MACE-MPA-0 (machine-learned potential) gives VMnFe (P4/nmm, #129) a lowest optical phonon at the zone centre (negative if imaginary) of 120.5 cm⁻¹.
HSE06 hybrid DFT predicts that FeCo₃Pt₃ (Cm, #8) (at the lattice parameters of FeCo₃Ni₃) has a magnetic moment of 1.37 μB per atom.
HSE06 hybrid DFT gives K₂AgAuSe₂ (P-6m2, #187) (at the lattice parameters of K₂AgAuTe₂) a calculated band gap of 0.00 eV.
DFT (PBEsol) predicts that K₂CuAuBr₆ (I4/mmm, #139) has an onset of strong absorption (10 per μm) of 0.690 eV, a refractive index at 589 nm of 1.145, an extinction coefficient at 589 nm of 1.102, a refractive index at 193 nm of 2.115 and an extinction coefficient at 193 nm of 0.751.
DFT-LDA predicts that Heusler MnFe₂Si (+3% (001) biaxial strain) has a magnetic moment of 0.75 μB per atom. Experimentally, unstrained MnFe2Si (Fm-3m) has a saturation moment per atom of 0.4625 μB (2 K, spontaneous magnetization).
DFT (PBEsol) gives CoAg₄Cu₅ (P3m1, #156) a magnetic moment of 0.17 μB per atom.
DFT (PBEsol) predicts that Y2NP (P4/nmm) (at 2 GPa) has a density of states within about 0.2 eV of the Fermi level of 0.119 states/eV per atom.
r2SCAN meta-GGA gives Au2Sb3 (P63/mmc) a volume of 25.2 Å³ per atom.
HSEsol predicts that Mg₃Y₄Ag (P4/mmm, #123) has a density of states within about 0.2 eV of the Fermi level of 0.709 states/eV per atom.
HSE06 hybrid DFT gives LiFeHfZrO₆ (R3, #146) a density of 6.226 g/cm³, a mean distance to the nearest neighbour of 2.020 Å, a lattice constant a of 5.325 Å, a lattice constant c of 13.96 Å and a mean distance from the Zr site to its 3 nearest neighbours of 2.015 Å.
SCAN+rVV10 gives TiSnPtS₆ (P-31c, #163) a formation energy of -0.82 eV per atom.
LAK gives Sr₂MnNbO₆ (Fm-3m, #225) (initial structure: I4/mmm) (remark: doubtful: it includes the strain energy of another functional's geometry) an energy relative to the Fm-3m structure of -0.01 meV/atom.
HSE06+D3(BJ) predicts that 1T-TiTe2 (P-3m1) has a density of states within about 0.2 eV of the Fermi level of 0.310 states/eV per atom and a mean Fermi velocity of 5.575 10⁵ m/s.
PET-OMat-S (machine-learned potential) predicts that Al₄P₃Sb (P-4m2, #115) has a volume of 22.9 Å³ per atom.
PET-OMAD-S (machine-learned potential) predicts that Nb2Mo5 (C2/m) (+1.5% biaxial strain in the (001) plane) has a volume of 16.1 Å³ per atom.
PET-MAD-S 1.6 (machine-learned potential) predicts that Nb₃Ta₂W₃ (Immm, #71) has a formation energy of -0.02 eV per atom.
DFT (PBEsol) predicts that Ga₂Al₄P₅As (P3m1, #156) (-3% (0001) biaxial strain) has a volume of 19.8 Å³ per atom.
MACE-MPA-0 (machine-learned potential) predicts that Pb₃STeSe (C2/m, #12) (+1.2% (100) biaxial strain) has an energy relative to the unstrained cell of 1.397 meV/atom and a mean in-plane stress, positive in tension of 0.589 GPa.
DFT (PBEsol) gives CoPdB₂ (Pmc2₁, #26) (remark: without LO-TO splitting) a highest zone-center phonon of 790 cm⁻¹.
MACE-MPA-0 (machine-learned potential) predicts that Ca₄Al₂Ge₂AsP (Pm, #6) has a lowest optical phonon at the zone centre (negative if imaginary) of 58.27 cm⁻¹.
r2SCAN meta-GGA predicts that Co₅Fe₂ (C2/m, #12) (remark: doubtful: it includes the strain energy of another functional's geometry) has a formation energy of -0.01 eV per atom.
SevenNet-l3i5 (machine-learned potential) gives Rh₂NiCu₂Al₅ (Cm, #8) (remark: without LO-TO splitting) a highest zone-center phonon of 400 cm⁻¹.
r2SCAN meta-GGA predicts that FeCo₃ (P6₃/mmc, #194) has a magnetic moment of 2.06 μB per atom.
TASK gives Sr₃Al₃Si₂SbO₁₄ (P321, #150) (remark: doubtful) a hole mass (harmonic mean over directions) of 5.191 m_e.